Calculated properties

## Au2CuZn4 in R-3m
MS-B86bl results
N(E) within ~0.2 eV of EF: 0.272 states/eV per atom

## Mg3CdTeS3 in R3m, uniaxial strain ε = +1% along [11-20]
r2SCAN results
a: 8.360 Å
lattice parameter c: 10.16 Å
theoretical density: 3.290 g cm⁻³
average nearest-neighbor distance: 2.525 Å
minimum first-shell coordination distance d_min of Mg: 2.481 Å
first-shell Mg bond distance (max.): 2.720 Å

## L12 MnNi3, uniaxial strain ε = -1% along [001]
PBEsol results
total magnetic moment per atom: 1.1 μB per atom
lab value: unstrained MnNi3 (Cu3Au(L1_2) type, ordered, Pm-3m): saturation moment per atom = 1.1 μB (extrapolated to 0 K, highest reported value)

## CoRh2Pt in I-4m2
SevenNet-l3i5 (machine-learned potential) results
volume: 14 Å³ per atom

## La2Al2SeS3 in Cm
BEEF-vdW results
effective mass of electrons: 0.57 m₀

## Ga3AlAs4 in P3m1
r2SCAN results
volume: 23 Å³ per atom

## HfTaWMo in Pm
PET-OMat-S (machine-learned potential) results
volume: 18 Å³ per atom

## GdCo3B2 in P6/mmm
HSE06 results
theoretical energy band gap: 0.0 eV

## TaV2 Laves phase in Fd-3m, biaxial ε∥ = -0.8%, (111) plane
SCAN+rVV10 results
volume: 15 Å³ per atom
lab value: unstrained TaV2 (Fd-3m): volume = 15.29 Å³/atom (diffraction)

## AgCd2InS4 in I-42m
r²SCAN+rVV10 results
volume: 25 Å³ per atom

## BeCd2Te3 in P3m1
r2SCAN results
volume: 31 Å³ per atom

## scheelite-type hafnium orthosilicate
HSE06 results
theoretical energy band gap: 6.7 eV
lab value: HfSiO4 (amorphous): band gap = 6.0 eV